Calculated properties

1. ZnTi2Ge3 (space group Amm2), +1% (100) biaxial strain: HSE06 hybrid DFT mean atomic volume 15.8 Å3/atom
2. Sn2Si3 (space group Imm2): SevenNet-l3i5 (machine-learned potential) mean atomic volume 26.0 Å3/atom
3. Li2SiSe3 (space group Cc): r2SCAN meta-GGA mean atomic volume 22.9 Å3/atom
4. Au3NbSe2Te2 (space group Cmm2): HSE06 hybrid DFT mean atomic volume 29.8 Å3/atom
5. tetradymite-type Bi2Se2Te: HSE06+D3(BJ) mean atomic volume 28.9 Å3/atom [measured: volume 29.43 Å³/atom (diffraction)]
6. TaLaSi3 (space group P63/mmc): DFT-LDA mean atomic volume 18.6 Å3/atom
7. KNaMg2As2 (space group P4mm): r2SCAN meta-GGA mean atomic volume 25.0 Å3/atom
8. Li3SbSe4 (space group I-42m): HSE06 hybrid DFT mean atomic volume 25.3 Å3/atom
9. MoMg2O5 (space group Cmcm): rMS-RPBEl mean atomic volume 12.3 Å3/atom
10. InSc2YN4 (space group P4/mmm), -1% (001) biaxial strain: SOGGA mean atomic volume 12.2 Å3/atom
11. MoV2O8 (space group Cmm2), +2% (001) biaxial strain: CHGNet 0.3.0 (machine-learned potential) mean atomic volume 13.8 Å3/atom [measured: unstrained MoV2O8 (Cmm2): volume 13.18 Å³/atom (diffraction)]
12. In2Ga2P3Sb (space group Amm2): HSE06 hybrid DFT mean atomic volume 25.0 Å3/atom